Computed values

* hexagonal BaAgSb (#194): HSE06 computed least direct gap 1.09 eV, computed band gap with spin-orbit coupling 0.32 eV, computed least direct gap with spin-orbit coupling 0.91 eV
* B2 RbF: HSE06 computed least direct gap 8.40 eV, computed band gap with spin-orbit coupling 8.37 eV; vs experiment: RbF (Fm-3m): band gap 10.3 eV; RbF (NaCl structure, Fm-3m): band gap 10.3 eV
* rhombohedral Ho3Tm5N8 (#166): HSE06 (remark: 4f levels left out) computed least direct gap 0.96 eV
* monoclinic Ba2CePaS6 (#14): HSE06 computed least direct gap 2.93 eV
* Ba5Pt2O9(O2) (C2/c): HSE06 computed least direct gap 1.09 eV
* triclinic InPSe3S (#1): HSE06 computed least direct gap 2.88 eV, computed band gap with spin-orbit coupling 2.54 eV
* trigonal ZnSnTeO6 (#163): HSE06 computed least direct gap 2.52 eV, computed band gap with spin-orbit coupling 2.52 eV, computed least direct gap with spin-orbit coupling 2.52 eV
* orthorhombic Li3AuI4 (#31): r2SCAN+rVV10 computed least direct gap 2.90 eV, computed band gap with spin-orbit coupling 2.68 eV